Calculated properties

tantala (Ta2O5) (Cmmm), +3.6% shear deformation between [001] and [100] | DSH | calculated minimum direct band gap: 5.228 eV; vs measured: unstrained Ta2O5 (Amm2): band gap 4.0 eV (powder, diffuse reflectance)
BiYBa2O2Te3 (Cm) | HSE06 hybrid DFT | calculated minimum direct band gap: 2.709 eV
BaCu2SnS4 (I222), at 1 GPa | HSE06 hybrid DFT | calculated minimum direct band gap: 2.054 eV; vs measured: BaCu2SnS4 (P31) at ambient pressure: band gap 1.9 eV
Ag2BaSiSe2Te2 (Fmm2) | mTASK | calculated minimum direct band gap: 1.844 eV
C26H16O2 (P21/c), at p = 1 GPa | HSE06+D3 | calculated minimum direct band gap: 2.523 eV
CCl3F3Ge (C2/m), uniaxial [100] strain of +3% | rVV10 | calculated minimum direct band gap: 4.116 eV
Al2Ga3P4As (R3m) | DFT (PBEsol) | calculated minimum direct band gap: 1.295 eV
Cd3Be2SSe4 (I-4m2), (001) biaxial strain, ε = -3% | DFT (PBEsol) | calculated minimum direct band gap: 0.826 eV
calcium hydride (CaH2) (Fm-3m), +1% equibiaxial strain in (001), other strain components zero | mBEEF | calculated minimum direct band gap: 3.690 eV
barium lead tin oxide BaPbSn2O6 (Amm2), (001) biaxial strain, ε = +0.5% | HSE06@PBE | calculated minimum direct band gap: 2.727 eV
LiCaLuF6 (P3) | HSE06 hybrid DFT | calculated minimum direct band gap: 10.26 eV
C8O4Se2 (Pnnm), at p = 2 GPa | revM11 | calculated minimum direct band gap: 6.954 eV
α-SnSe (Pnma) | DD-RSH-CAM | calculated minimum direct band gap: 1.219 eV | median of the optical transition energies: 3.220 eV; vs measured: smallest direct gap 1.2 eV (orthorhombic, 300 K)
AgSbSeS (R3m) | HSE06 hybrid DFT | calculated minimum direct band gap: 1.305 eV | directionally averaged hole effective mass (harmonic mean): 0.242 m_e
rubidium sodium vanadium oxide RbNa2VO4 (I-42m) | SCAN | calculated minimum direct band gap: 4.328 eV
C5FeSe5 (C2/c) | evGW0@r2SCAN | calculated minimum direct band gap: 3.033 eV
AlF2Br (C2/m) | r2SCAN+D3(BJ) | calculated minimum direct band gap: 5.247 eV
titanium platinum sulfide Ti4PtS10 (C2/m), (001) biaxial strain, ε = +1% | GFN1-xTB (tight binding) | calculated minimum direct band gap: 0.330 eV
Ge2SnS3Se3 (P3m1) | r2SCAN+rVV10 (remark: doubtful: the gap is so narrow that the bands may be crossed or inverted) | calculated minimum direct band gap: 0.651 eV
BaSc2Te4O12 (P-1), -2.4% uniaxial strain along [100] | sX-LDA | calculated minimum direct band gap: 4.611 eV | median of the optical transition energies: 8.509 eV
As4GeS8 (F-43m), at p = 3 GPa | PBE0 | calculated minimum direct band gap: 2.853 eV | median of the optical transition energies: 5.216 eV
Sn3S2Se4 (P-3m1), ordered P-3m1 structure with 17% unlike-atom pairs | HSEsol | calculated minimum direct band gap: 1.706 eV
CsRbLa2O4 (P-6m2), -1% uniaxial strain along [1-100] | HSE06 hybrid DFT | calculated minimum direct band gap: 4.453 eV | median of the optical transition energies: 10.51 eV | E_strained − E_unstrained: 1.002 meV per atom | σ (uniaxial, tension positive): -1.357 GPa
Sc6TeO12 (R-3), at p = 12 GPa | HSE06 hybrid DFT | calculated minimum direct band gap: 5.884 eV | median of the optical transition energies: 10.83 eV